DFT results

ordered In0.25Al0.75P0.75As0.25 [Amm2, No. 38] by DFT (PBEsol) => volume per atom 22.2 Å³/atom
W2NiAl3 [R-3m, No. 166], on the lattice of Ta2NiAl3 by DFT (r2SCAN) => average DOS within approximately ±0.2 eV of the Fermi level 0.421 states/eV per atom
RuO2 [P42/mnm], +1.12% shear strain between [100] and [001] by rMS-RPBEl => calculated energy gap 0.00 eV; vs expt.: unstrained RuO2 (P42/mnm): band gap 0 eV (a metal, no gap)
SrO2 [Cmcm], +2% biaxial strain in the (001) plane, other dimensions held by hybrid DFT (HSE06) => calculated E_g (direct) 4.656 eV
Li2TiN2 [P-3m1, No. 164] by MACE-MPA-0 (machine-learned potential) => volume per atom 9.0 Å³/atom
In2Ga2PSb3 [P3m1], +1.6% uniaxial strain along [0001] by vdW-DF2 => ΔE vs. the undeformed cell 1.787 meV/atom, uniaxial tensile stress (negative in compression) 1.070 GPa
CsYO2 [P6_3/mmc, No. 194] by RS-DDH => calculated E_g (direct) 5.141 eV
Ca4Co [Pm-3m, No. 221] by HISS => VRH Poisson's ratio 0.251, polycrystalline longitudinal elastic wave velocity v_l 4.734 km s⁻¹, polycrystalline transverse sound velocity 2.729 km s⁻¹, Debye temperature Θ_D from the average sound velocity 277.9 K
CsInS2 [I-4m2, No. 119] by WC => minimum optical phonon frequency ω_min at the Γ point (imaginary modes negative) 61.39 1/cm
Rb3K2AgSb2 [R-3m, No. 166] by hybrid DFT (HSE06) => heat of formation -0.46 eV atom⁻¹
RbBaSrO6Br [R3m, No. 160] by r2SCAN+D3(BJ) (remark: without LO-TO splitting) => highest optical phonon frequency at Γ 636 1/cm
SiO2 [Ama2, No. 40] by DFT (r2SCAN) => lattice constant a 8.310 Å, cell parameter along the b axis 8.811 Å, cell length c 4.993 Å, volumetric mass density 2.183 g cm⁻³, ⟨d_NN⟩ 1.611 Å; vs expt.: SiO2 (hexagonal): density 2650 kg/m³, or 2.65 g/cm³ (298 K)
SrO4 [P2/m] by rVV10 (remark: without LO-TO splitting) => highest optical phonon frequency at Γ 1286 1/cm
SrLaIr [Cmcm, No. 63] by DFT (PBEsol) => Debye temperature Θ_D from the average sound velocity 150.4 K
ordered SrCaMgAs1.5P0.5 [Cm, No. 8] by DFT (PBEsol) (remark: doubtful) => ⟨ε_∞⟩ 9.063, directionally averaged long-wavelength refractive index 3.011
NaSrTeI [R3m] by DFT (PBEsol) => heat of formation -1.50 eV atom⁻¹